Calculated properties

monoclinic RbCuCl₃ (P2₁/c) was studied in r2SCAN+rVV10, where its atomic volume equals 25.0 Å^3/atom. In the lab, RbCuCl3 (Pbcn) shows a volume of 25.63 Å³/atom (diffraction).
Within r2SCAN meta-GGA, rhombohedral Li₂Be(CO₃)₂ (R3) is found to have an atomic volume of 9.7 Å^3/atom.
Within r2SCAN+D4, delafossite LaCuO2 (R-3m) is found to have an atomic volume of 18.0 Å^3/atom. Experimentally, it has a volume of 18.10 Å³/atom (diffraction).
Nb2In15S3 (P-6m2) was studied in r2SCAN meta-GGA, where its atomic volume equals 24.2 Å^3/atom.
Within r2SCAN+D4, Bi2Sb2Te3 (R-3m) is found to have an atomic volume of 33.9 Å^3/atom.
monoclinic La₂MgFeO₆ (P2₁/c) was studied in r2SCAN+U, where its atomic volume equals 12.0 Å^3/atom.
Ba2IrC2 (Pnma) was studied in DFT (PBE), where its atomic volume equals 23.2 Å^3/atom.
hexagonal ThGaAl (P-6m2) was studied in r2SCAN meta-GGA, where its atomic volume equals 22.7 Å^3/atom.
Within r2SCANh, NaCl-type MgSe is found to have an atomic volume of 20.4 Å^3/atom.
Within r2SCAN meta-GGA, Y2Ir5B4 (Cmmm) is found to have an atomic volume of 14.0 Å^3/atom.
orthorhombic TlHgF₃ (Pnma) was studied in r2SCAN+rVV10, where its atomic volume equals 17.5 Å^3/atom.
Within r2SCAN+rVV10, trigonal LiSrAlSb₂ (P3m1) is found to have an atomic volume of 27.8 Å^3/atom.
weberite Sr₂Sb₂O₇ was studied in HSE06 hybrid DFT, where its atomic volume equals 13.6 Å^3/atom.
Within r2SCAN meta-GGA, triclinic Mn₃B₁₀ (P-1) is found to have an atomic volume of 7.4 Å^3/atom.
Within r2SCAN+rVV10, cubic NiSe₂ (Pa-3) (no spin) is found to have an atomic volume of 17.0 Å^3/atom. When NiSe2 (Pa-3) is measured, the volume is 17.67 Å³/atom (diffraction).
Within r2SCANh, tetragonal LiBaNbSe₄ (I-4) is found to have an atomic volume of 30.6 Å^3/atom.
tetragonal MgAlCrO₄ (P4₁22) was studied in r2SCAN+U, where its atomic volume equals 9.9 Å^3/atom.
Within DFT (PBE), cubic WMnFe₂ (F-43m) is found to have an atomic volume of 12.5 Å^3/atom.
Tb2Mo4Al3B6 (R-3m) was studied in DFT (PBE), where its atomic volume equals 13.1 Å^3/atom.
cubic TiO (Pm-3m) was studied in r2SCAN+U, where its atomic volume equals 11.4 Å^3/atom. As measured, TiO (Fm-3m) has a volume of 9.11 Å³/atom (diffraction).
trigonal SnGe₅Te₃ (P3m1) was studied in r2SCAN+rVV10, where its atomic volume equals 27.5 Å^3/atom.
Within r2SCAN meta-GGA, tetragonal Hf₅CoIn₂ (I4/mcm) is found to have an atomic volume of 20.6 Å^3/atom.
rhombohedral V₃Re₃RuSi (R-3m) (no spin) was studied in r2SCAN meta-GGA, where its atomic volume equals 13.4 Å^3/atom.
Within r2SCAN+rVV10, monoclinic Tl₂SiO₃ (C2/m) is found to have an atomic volume of 17.6 Å^3/atom.